DFT results

DFT (PBEsol) gives Cu₂FP (space group R3̄m, rhombohedral) a volume of 12 Å^3/atom.

rev-vdW-DF2 gives HfTaNbC3 (space group P3m1) (-1% uniaxial strain along [0001]) a volume of 11 Å^3/atom.

DFT-LDA gives ordered Sn₀.₅Ge₀.₂₅Si₀.₂₅ (space group Pmm2, orthorhombic) a volume of 27 Å^3/atom.

DFT (r2SCAN) gives Mg₂Pb₂Zn (space group P2/c, monoclinic) a volume of 26 Å^3/atom.

DFT (PBE) predicts that IrPtSi₂ (space group Pmm2, orthorhombic) has a volume of 14 Å^3/atom.

PBE+D3(BJ) predicts that Se₄SnV (space group P2/m, monoclinic) (+1.2% uniaxial strain parallel to [001]) has a volume of 22 Å^3/atom.

Measurements on unstrained LaO12Sb5 (R-3m) find a volume of 13.96 Å³/atom (293 K, diffraction). PET-OMat-S (machine-learned potential) predicts that LaO₁₂Sb₅ (space group R3̄m, rhombohedral) ((0001) biaxial strain, ε = +1.5%) has a volume of 15 Å^3/atom.

As measured, unstrained Sb2Se2Te (R3m) has a volume of 28.79 Å³/atom (diffraction). PBE+D3(BJ) gives Sb2Se2Te (space group R-3m) (+2% biaxial strain in the (0001) plane) a volume of 28 Å^3/atom.

DFT (PBEsol) gives VWO5 (space group Pmn21) a volume of 13 Å^3/atom.

Experimentally, ClCu (F-43m) has a volume of 19.90 Å³/atom (diffraction). CHGNet 0.3.0+D3(BJ) (machine-learned potential) predicts that zincblende ClCu has a volume of 19 Å^3/atom.

PBE+D3(BJ) gives GaTaCl8 (space group P2) a volume of 28 Å^3/atom.

SevenNet-0 (machine-learned potential) predicts that BaO₉Sr₂Ti₃ (space group P3̄m1, trigonal) has a volume of 13 Å^3/atom.